Computed values

Ba3MoO6 (space group Fm-3m); r2SCAN meta-GGA; theoretical band gap 2.46 eV
VMo2O6 (space group P4_2/mnm); r2SCAN+rVV10; theoretical band gap 0.00 eV
Ba2Pd2Sn (space group Immm); r2SCAN+rVV10; theoretical band gap 0.00 eV
Mg2InPN4 (space group Pmn21); HSE06+D3; theoretical band gap 3.47 eV
Be2Sn2As3P (space group C2); r2SCANh; theoretical band gap 1.46 eV
Sr2LaCu4O8 (space group Cmmm); r2SCAN meta-GGA; theoretical band gap 0.00 eV
B2 calcium telluride; PBE0; theoretical band gap 1.03 eV [lab value: CaTe (Fm-3m): optical gap = 4.1 eV]
pentavanadium octasulfide (space group C2/m); HSE06 hybrid DFT; theoretical band gap 0.98 eV
magnesium hydroxyfluoride (space group Pnma); HSE06 hybrid DFT; theoretical band gap 6.99 eV
LaTiTaO6 (space group Pna2_1); HSE06 hybrid DFT; theoretical band gap 4.58 eV
Pt4SeS3 (space group I-42m); HSE06 hybrid DFT; theoretical band gap 1.60 eV
Ti3SiO8 (space group P-43m); DD-r2SCANH; theoretical band gap 3.86 eV
Sr2Mg(BO3)2 (space group C2/m); HSE06+D3; theoretical band gap 6.67 eV [lab value: optical gap = 7.21 eV (single crystal, UV cut-off edge in transmission)]
potassium beryllium phosphate (space group Pna2_1); HSE06 hybrid DFT; theoretical band gap 7.21 eV
Mg2(BO3)F (space group Pnma); DD-r2SCANH; theoretical band gap 9.09 eV
CaHf(AsO4)2 (space group C2/m); DD-RSH-CAM with spin-orbit coupling; theoretical band gap 7.71 eV
PdAuSb2 (space group P-3m1); r2SCAN meta-GGA; theoretical band gap 0.00 eV
Sc3HfN4 (space group Cmmm); r2SCAN meta-GGA; theoretical band gap 0.00 eV
Ca3SnN3 (space group R-3); DD-r2SCANH with spin-orbit coupling; theoretical band gap 2.13 eV
Nb2Te4O13 (space group P-1); r2SCAN meta-GGA; theoretical band gap 3.05 eV
Zn2Si2As3P (space group C2); G0W0 with spin-orbit coupling; theoretical band gap 1.89 eV
BaTi4O9 (space group Pmmn); r2SCANh; theoretical band gap 4.15 eV [lab value: band gap = 3.7 eV]
Y4C2F (space group R3m); HSE06 hybrid DFT; theoretical band gap 0.00 eV
Mg2Si (space group Pnma); r2SCAN meta-GGA; theoretical band gap 0.00 eV [lab value: Mg2Si (antifluorite, Fm-3m): band gap = 0.77 eV (0 K, indirect)]